Simulation summary

Task: estimate the TPSS result for ZnAgPdBa (R3m).
Answer: E_f -0.34 eV atom⁻¹

Task: estimate the r2SCAN meta-GGA result for TiAgCuSn (F-43m) (on the lattice of TiRhCuSn) (remark: doubtful).
Answer: net spin moment 0.05 μB/atom

Q: What does LDA+SOC give for ThNa2P2 (P-3m1) (ε = +4.5% along [0001], all other strain components zero)?
A: The total energy per atom referenced to zero strain is 8.293 meV/atom and the uniaxial stress (+ tensile, − compressive) is 2.404 GPa.

Q: What does r2SCAN meta-GGA give for ordered Na0.5Li0.5ScTe2 (I-4)?
A: The lowest q = 0 optical phonon frequency ν_opt (minus sign if imaginary) is 40.55 cm⁻¹.

Q: What does SevenNet-0 (machine-learned potential) give for Al2CuSe3I (Cm) (pressure: 4 GPa)?
A: The volume per atom is 23.8 Å^3/atom.

As measured, NS (monoclinic, P21/c) at ambient pressure has a density of 2.24 g/cm³ (291 K).
Task: estimate the HSE06+D3 result for NS (P21/c) (at 6 GPa).
Answer: ρ 2.766 g/cm3, average nearest-neighbour interatomic distance 1.618 Å, minimum first-shell distance around S 1.618 Å, d_max from S to its first coordination shell 1.624 Å and volume strain εV -24.09 %

Q: What does DFT (PBEsol) give for ordered In0.75Ga0.25N (P-43m)?
A: The κl,avg (300 K) is 71.13 W/mK and the mean κ_lat of the monoisotopic crystal at room temperature is 72.58 W/mK.

As measured, Pt2Nb (Immm) has a volume of 15.60 Å³/atom (diffraction).
Task: estimate the N12 result for Pt2Nb (Immm).
Answer: volume per atom 15.6 Å^3/atom

Task: estimate the HSEsol result for WMoV3 (Cmcm).
Answer: theoretical electronic band gap 0.00 eV

Q: What does CHGNet 0.3.0 (machine-learned potential) give for Ga5N3As2 (R3m) (+2% biaxial (10-10) strain at constant perpendicular cell length)?
A: The lowest q = 0 optical phonon frequency ν_opt (minus sign if imaginary) is 29.37 cm⁻¹.

Task: estimate the PET-OMAD-S+D3(BJ) (machine-learned potential) result for YZnPS (R-3m).
Answer: arithmetic mean of the Voigt and Reuss shear moduli 30.14 GPa, Hill Young's modulus EH 77.18 GPa, C11 132.7 GPa, C12 50.95 GPa, C13 35.18 GPa and C33 62.70 GPa

Task: estimate the r²SCAN-L result for TiSc4O8 (C2/m).
Answer: theoretical electronic band gap 2.84 eV

Q: What does SevenNet-l3i5 (machine-learned potential) give for HgMnSeTe (Cm) (remark: doubtful)?
A: The volume per atom is 31.2 Å^3/atom.

Task: estimate the SCAN+rVV10 result for Ru2CaS4O2 (C2).
Answer: density of states within about 0.2 eV of the Fermi energy 0.716 states/eV per atom

Q: What does r2SCAN meta-GGA give for barium metatantalate (C2/m) (remark: without LO-TO splitting)?
A: The highest phonon wavenumber at q = 0 (without LO–TO splitting) is 851 cm⁻¹.

Task: estimate the DFT (PBEsol) result for Mo7Al (P4/mmm).
Answer: bulk modulus 251 GPa

Q: What does PBEsol+D3(BJ) give for AlBP2 (P-4m2)?
A: The theoretical direct gap Eg,dir is 0.536 eV.

Q: What does PET-MAD-S 1.6 (machine-learned potential) give for AlWSr2O6 (Fm-3m)?
A: The bulk modulus is 183 GPa.

Task: estimate the HSE06 hybrid DFT result for RhNi3Al4 (Im-3m).
Answer: lowest q = 0 optical phonon frequency ν_opt (minus sign if imaginary) 120.5 cm⁻¹

Task: estimate the HSE06 hybrid DFT result for InAlPAs (P-4m2).
Answer: theoretical electronic band gap 1.95 eV

Q: What does RPA@r²SCAN give for NaInSe2 (P-3m1)?
A: The E_f is -1.00 eV atom⁻¹.

Task: estimate the r2SCAN meta-GGA result for ordered Ga2.5Al0.5NP2 (P3m1) ((11-20) in-plane biaxial strain of -0.8%).
Answer: lattice parameter a 3.633 Å, cell parameter along the c axis 17.77 Å, ρ 4.283 g/cm3, average nearest-neighbour interatomic distance 2.153 Å, minimum first-shell distance around P 2.278 Å and d_max from P to its first coordination shell 2.344 Å

Q: What does HSEsol give for ordered Zn0.25Hg0.75S0.75Te0.25 (Pmn21)?
A: The volume per atom is 25.4 Å^3/atom.

Task: estimate the DFT (PBEsol) result for ZnNaLi2F6 (Fm-3m) (remark: doubtful: the average over energy may be far from the value at the Fermi level itself, and can even change the other way).
Answer: density of states within about 0.2 eV of the Fermi energy 0.823 states/eV per atom

Task: estimate the PET-MAD-S 1.6 (machine-learned potential) result for HfZrCN (P-6m2).
Answer: C44 105.4 GPa, Poisson's ratio (Voigt–Reuss–Hill average) 0.239, vL (polycrystal) 6.349 km/s, transverse sound velocity vt of the polycrystalline aggregate 3.720 km/s and Debye temperature from elastic wave velocities 532.0 K

Task: estimate the DFT (PBEsol) result for Cd2Ca3 (Immm).
Answer: E_f -0.26 eV atom⁻¹

Q: What does DFT-LDA give for In2GaSb3 (Cmc21) (remark: doubtful: it includes the strain energy of another functional's geometry)?
A: The E_f is -0.07 eV atom⁻¹.

Q: What does EAM (force field) give for Ni4Ta (I4/m)?
A: The volume per atom is 11.7 Å^3/atom.

Task: estimate the rev-vdW-DF2 result for PtPdCl6 (R-3).
Answer: density of states within about 0.2 eV of the Fermi energy 0.885 states/eV per atom

Task: estimate the HSE06 hybrid DFT result for ordered BaGa0.5Al0.5 (R3m).
Answer: density of states within about 0.2 eV of the Fermi energy 0.371 states/eV per atom and Fermi-surface average of vF 3.423 10⁵ m/s

Task: estimate the DFT-LDA result for ordered SrAgSi0.5Ge0.5 (P4mm).
Answer: E_f -0.39 eV atom⁻¹

Q: What does vdW-DF give for RbTlPdF3Br (Pm)?
A: The theoretical electronic band gap is 1.04 eV.